PET-OMAD-S (machine-learned potential) gives Y$_{3}$Pd$_{3}$Ag$_{2}$ in P6$_{3}$/mcm, No. 193 a V/N of 20.5 Å³/atom.

r2SCAN predicts that Mg$_{2}$C$_{3}$ (100) in C2/m, No. 12 (9.3 Å slab) has a surface energy γ of 1.81 J/m2.

PBEsol gives a neutral O vacancy (site 5 of 6) in Bi4V2O11 in P-1 (34-atom cell, from the pure elements) an E$_{form}$ of 4.09 eV.

r2SCAN+rVV10 predicts that Pd substituting for Sn in Sn2TiO4 in P42/mbc (1 in 8) has a calculated largest spacing between adjacent energy levels near the Fermi level of 0.634 eV and a calculated energy gap between occupied and unoccupied states of 0.136 eV. When undoped Sn2TiO4 (P42/mbc) is measured, the band gap is 1.5 eV (powder, surface photovoltage spectroscopy).